Ba(ClO3)2·H2O (C2/c): calculated and measured properties

Highest zone-center phonon (calculated without LO-TO splitting): calculated: DFT-r2SCAN 3717 cm⁻¹ | lab: 3582 cm⁻¹ (90 K, vibrational spectroscopy)
Density: calculated: r2SCAN+rVV10 3.34 g/cm³; DFT-r2SCAN 3.25 g/cm³ | lab: 3.18 g/cm³ (monoclinic); 3.179 g/cm³
Formation energy: calculated: DFT-PBEsol -0.954 eV/atom; MACE-MPA-0 (machine-learned potential) -1.043 eV/atom; DFT-r2SCAN -0.921 eV/atom; DFT-HSE06 -0.831 eV/atom; r2SCAN+D4 -0.963 eV/atom; the RPA on formation and cohesion (on r2SCAN's orbitals) -0.85 eV/atom; r2SCAN+rVV10 -0.982 eV/atom | lab: -1066 kJ/mol for Ba(ClO3)2(H2O), or -0.9207 eV/atom (formation enthalpy, 298.15 K); -1048 kJ/mol for Ba(ClO3)2(H2O), or -0.9051 eV/atom (formation enthalpy, monoclinic)
Volume: calculated: r2SCAN+rVV10 13.35 Å³/atom; DFT-r2SCAN 13.73 Å³/atom | lab: 13.44 Å³/atom (diffraction); 13.68 Å³/atom (diffraction)